Calculated properties

At the r2SCAN+rVV10 level, Al2BaTe4 (Ama2, #40) shows a volume of 35.6 Å3/atom. Experimentally, Al2BaTe4 (P4/nbm) has a volume of 34.77 Å³/atom (diffraction). At the r2SCAN+rVV10 level, LaNI (C2/m, #12) shows a volume of 26.6 Å3/atom. At the r²SCAN level, BeAl2O4 (P-3m1) shows a volume of 8.2 Å3/atom. Experiment gives BeAl2O4 (Pnma) a volume of 8.16 Å³/atom (diffraction). According to GGA-PBEsol, ZnErF5 (Immm, #71) has a volume of 11.4 Å3/atom. According to r²SCAN, K3NaS2 (Ibam) has a volume of 30.9 Å3/atom. At the r²SCAN level, VOHF (Cc, #9) shows a volume of 10.0 Å3/atom. According to r²SCAN, BeNiSi (Pnma, #62) has a volume of 12.6 Å3/atom. At the r²SCAN level, PbRaO3 (Imma, #74) shows a volume of 16.3 Å3/atom. At the GGA-PBE level, FeNbO4 (F-43m) shows a volume of 26.2 Å3/atom. Experiment gives FeNbO4 (P2/c) a volume of 10.82 Å³/atom (diffraction). At the r²SCAN level, ordered Cs0.5Rb0.5CrCl3 (P21, #4) shows a volume of 28.1 Å3/atom. At the r2SCAN+rVV10 level, Tl2HgS2 (C2/m) shows a volume of 28.0 Å3/atom. At the r²SCAN level, Th2GeO6 (C2/c, #15) shows a volume of 13.7 Å3/atom.